Calculated properties

| Compound | Space group | System | Theory | Remark | Result | observed |
|---|---|---|---|---|---|---|
| LaZn3In | I4mm | - | GGA-PBEsol | - | theoretical band gap 0.00 eV | - |
| HgAlAsSe | R3m | - | SevenNet-0+D3(BJ) (machine-learned potential) | - | C44 15.69 GPa; Hill-averaged Poisson ratio 0.357; longitudinal wave speed c_L in a polycrystal 3.634 km/s; transverse elastic wave velocity in the polycrystal 1.715 km/s; elastic Debye temperature θ_D 195.3 K | - |
| As2Ba2MnO2Zn2 | I4/mmm | +1% (001) biaxial strain | TM | - | near-Fermi-level density of states (DOS, window half-width ≈ 0.2 eV) 0.087 states/eV per atom; spin polarization P close to the Fermi level 6.58 %; max. atomic spin moment m_s 4.282 Bohr magnetons | - |
| CsI6LaTl2 | R3 | - | SevenNet-0 (machine-learned potential) | - | C44 2.69 GPa; Hill-averaged Poisson ratio 0.413; longitudinal wave speed c_L in a polycrystal 1.556 km/s; transverse elastic wave velocity in the polycrystal 0.599 km/s; elastic Debye temperature θ_D 53.33 K | - |
| CaMgS2 | P4/mmm | +1.2% (001) biaxial strain | HSE06+BSE | - | real part of the complex refractive index at 589 nm with excitonic effects 2.555 | - |
| AuNi4Zr | F-43m | - | PET-OMat-S (machine-learned potential) | - | compression modulus 183 GPa | - |
| Pb2SSe2Zn | P-3m1 | - | HSE06 hybrid DFT | - | mean atomic volume 24.7 Å³ per atom | - |
| AuSn2 | R-3m | +0.75% shear strain between [11-20] and [0001] | PET-OMat-S (machine-learned potential) | - | ΔE vs. the undeformed cell 0.018 meV/atom; shear component of the stress tensor 0.022 GPa | - |
| Au2C4KRb | I4/mmm | - | r2SCAN meta-GGA | - | E_form 0.07 eV/atom | - |
| ω-niobium metal | - | - | r2SCAN+rVV10 | - | mean atomic volume 18.5 Å³ per atom | Nb (Im-3m): volume 18.56 Å³/atom (diffraction) |
| AsKLi2 | R3m | - | GGA-PBEsol | - | wavenumber of the lowest-lying optical phonon at the Brillouin zone centre (negative if imaginary) 59.88 1/cm; κ_L (⊥ c, 300 K) 3.224 W/mK | - |
| Cu2PbSe2Te | Imm2 | - | HSE06 hybrid DFT | doubtful: it includes the strain energy of another functional's geometry | E_form -0.21 eV/atom | - |